BiSbTe3 (P2/m); PBE+D3(BJ); cell volume per atom 32.9 Å³ per atom
PbCl₂ (Fm3̄m); PBE; cell volume per atom 29.3 Å³ per atom; vs expt.: PbCl2 (Pnma): volume 25.91 Å³/atom (diffraction)
Cd₂Sn₂MgS₅ (Imm2), +1.6% biaxial strain in the (010) plane; PET-OMat-S (machine-learned potential); cell volume per atom 22.5 Å³ per atom
TiW2NbO8 (P2/m), +1% biaxial strain in the (010) plane; PBEsol; cell volume per atom 11.2 Å³ per atom
B₃P₂As (I4̄m2), -1% uniaxial strain along [100]; r2SCAN+D3(BJ); cell volume per atom 12.1 Å³ per atom
B2 AlFe; MACE-MPA-0 (machine-learned potential); cell volume per atom 11.7 Å³ per atom; vs expt.: volume 12.32 Å³/atom (diffraction)
Al4P2AsSb (R3m); r2SCAN; cell volume per atom 23.2 Å³ per atom
cubic ZrO₂ (Fm3̄m), at 2.5 GPa; PBEsol; cell volume per atom 10.7 Å³ per atom; vs expt.: ZrO2 (Fm-3m) at ambient pressure: volume 11.34 Å³/atom (diffraction)
MoHf₂N₃ (P3̄m1); PET-OMAD-S (machine-learned potential); cell volume per atom 10.9 Å³ per atom
ordered Sc₀.₈In₀.₂N (Immm), +0.75% biaxial strain in the (100) plane; PET-OMat-S+D3(BJ) (machine-learned potential); cell volume per atom 11.6 Å³ per atom
BaTaO3 (Pm-3m); BLYP; cell volume per atom 14.5 Å³ per atom
PtCoFe₆ (P4/mmm), +1% biaxial strain in the (001) plane; PBEsol; cell volume per atom 11.9 Å³ per atom